Computed values

With HSE06@PBE, we obtain for PbSrZr2O6 (#38) a calculated bandgap energy of 4.99 eV. Calculations on TaFe6Si6 (#65) with PBEsol yield a calculated bandgap energy of 0.00 eV. With optB88-vdW, we obtain for MgGeO3 (#12) a calculated bandgap energy of 2.69 eV. As measured, MgGeO3 (Pbca) has an optical gap of 5.68 eV (polycrystal, 295 K, diffuse reflectance). Calculations on TeSe5 (C2) (at 1.5 GPa) with r2SCAN yield a calculated bandgap energy of 0.67 eV. With r2SCANh, we obtain for SnO2 (#152) a calculated bandgap energy of 3.10 eV. Experimentally, SnO2 (rutile, P42/mnm) has a band gap of 3.8 eV (powder, UV-vis-NIR diffuse reflectance). With WC, we obtain for SnPdTe2S2 (#10) a calculated bandgap energy of 0.00 eV. With PBEsol, we obtain for cubic perovskite BaZrO3 a calculated bandgap energy of 3.20 eV. Experiment gives BaZrO3 (Pm-3m) a band gap of 5.02 eV (powder, diffuse reflectance). With HSE06, we obtain for hexagonal WSi2 (#180) a calculated bandgap energy of 0.49 eV. Measurements on WSi2 (hexagonal, P6222) find a band gap of 0.4 eV (film, resistivity vs temperature).